First-principles data

formula	space group	system	experiment	theory	calculated band gap [eV]
strontium orthovanadate	R3̄m, rhombohedral	-0.75% uniaxial strain along [1-100]	unstrained Sr3V2O8 (R-3m): band gap 3.75 eV (powder, UV-vis diffuse reflectance)	DFT (r2SCAN)	4.04
Au₂Cd₂AsSb	P3m1, trigonal	-	-	hybrid DFT (HSE06)	0.00
Ni8PdAuSn2	P-1	-	-	WC	0.00
Mn₃NP	Cmcm, orthorhombic	spins alternating (100) planes	-	hybrid DFT (HSE06)	0.00
Hf3SnO8	P-4m2	-	-	SCAN	3.20
NaAgMnTe2	Cm	at 1 GPa	-	PBEsol+DMFT	1.58
ZnRuY₂C	P4/mmm, tetragonal	+2% biaxial strain in the (100) plane	-	optPBE-vdW	0.00
RbBrCl2	R-3m	+2% biaxial strain in the (0001) plane, other dimensions held	-	rSCAN	2.75